First-principles data

Task: estimate the r²SCAN result for intermetallic Ni₃Pt₄Cu (space group P4/mmm) (+3% axial strain along [001] at fixed cross-section).
Answer: density of states within about 0.2 eV of the Fermi level 0.917 states/eV per atom, spin polarisation near the Fermi level -59.44 % and largest spin moment on one atom 1.034 μB

Task: estimate the vdW-DF-cx result for Ta₂Co₃NiSi₄ (tantalum cobalt nickel silicide) (space group P-4m2) (with the lattice vectors of Hf₂Co₃NiSi₄).
Answer: calculated band gap 0.00 eV

Q: What does MACE-MPA-0 (machine-learned potential) give for Fe₂AlSi (iron aluminum silicide) (space group P4/mmm) (remark: without LO-TO splitting)?
A: The top optical phonon is 326 cm⁻¹.

Q: What does HSE give for GaN₂Sb (space group P-3m1) (with the lattice vectors of AlGaN₂)?
A: The calculated band gap is 0.00 eV.

Q: What does PET-MAD-S 1.6 (machine-learned potential) give for intermetallic TaNbPd₆ (space group P-6m2) ((11-20) in-plane biaxial strain of -1%)?
A: The volume is 15.1 Å³ per atom.

Task: estimate the GGA-PBEsol result for intermetallic NbVPd₆ (space group P-6m2).
Answer: density of states within about 0.2 eV of the Fermi level 0.762 states/eV per atom, spin polarisation near the Fermi level 19.60 % and largest spin moment on one atom 1.274 μB

Task: estimate the LDA result for intermetallic Ni₇Sn (space group P-6m2).
Answer: volume 11.1 Å³ per atom

Q: What does HSE give for Zr4C3 (space group R-3m)?
A: The density of states within about 0.2 eV of the Fermi level is 0.269 states/eV per atom.

Task: estimate the MS2 result for CHfN₃Ti₃ (space group P4/mmm).
Answer: volume 10.2 Å³ per atom

Q: What does r²SCAN give for intermetallic MnFe₈Pt₂Pd (space group Amm2) (remark: not the ground state)?
A: The lattice constant a is 3.959 Å, the lattice constant b is 5.201 Å, the lattice constant c is 15.52 Å, the density is 10.37 g/cm³, the mean distance to the nearest neighbour is 2.558 Å and the shortest distance from Fe to its first shell of neighbours is 2.542 Å.

Q: What does optB88-vdW give for In₂O (indium oxide) (space group Fd-3m)?
A: The calculated smallest direct gap is 0.384 eV.

Q: What does MVS give for CsHgTlCl₆ (cesium mercury thallium chloride) (space group P312) (+3% strain applied along the [11-20] axis)?
A: The calculated smallest direct gap is 3.332 eV.

Task: estimate the r²SCAN result for Cs₂NaP (cesium sodium phosphide) (space group P6₃/mmc).
Answer: mean electron mass 0.20 electron masses

Q: What does SOGGA give for MoGe2 (space group Pnma)?
A: The density of states within about 0.4 eV of the Fermi level is 0.158 states/eV per atom.

Q: What does HSE give for intermetallic ZnY₂Pd₃ (space group P4/mmm) (remark: without LO-TO splitting)?
A: The top optical phonon is 181 cm⁻¹.

Q: What does EAM (force field) give for intermetallic Co₂Pd₅Ni₅ (space group C2/m)?
A: The volume is 12.8 Å³ per atom.

Q: What does PET-OMat-S (machine-learned potential) give for W₂Cr₃N₅ (tungsten chromium nitride) (space group P-6m2)?
A: The volume is 9.3 Å³ per atom.

Q: What does r²SCAN give for wilkmanite (Ni₃Se₄) (space group C2/m)?
A: The density of states within about 0.2 eV of the Fermi level is 0.551 states/eV per atom.

Q: What does WC give for Ag₂SrO₂ (silver strontium oxide) (space group P-3m1) (with the lattice vectors of Na₂SrO₂)?
A: The density of states within about 0.2 eV of the Fermi level is 0.368 states/eV per atom.

Task: estimate the r²SCAN result for NaS (space group Cmce) (remark: doubtful: it relaxed to a cell whose proportions differ from the given one's by over 8%).
Answer: calculated band gap 2.22 eV

Task: estimate the GGA-PBEsol result for As₂Mn₃O₈ (space group P-1) (remark: not the ground state).
Answer: volume 12.8 Å³ per atom
In the lab, As2Mn3O8 (P21/c) shows a volume of 13.09 Å³/atom (296 K, diffraction).

Task: estimate the GGA-PBEsol result for CoSnBiSb (cobalt tin bismuth antimonide) (space group Pm).
Answer: density of states within about 0.2 eV of the Fermi level 0.882 states/eV per atom, spin polarisation near the Fermi level -29.86 % and largest spin moment on one atom 0.942 μB

Task: estimate the r²SCAN result for Pt3Ag (space group Pmm2).
Answer: energy of formation 0.03 eV per atom

Q: What does r²SCAN give for intermetallic MoPd₃ (space group P6₃/mmc)?
A: The density of states within about 0.2 eV of the Fermi level is 0.844 states/eV per atom.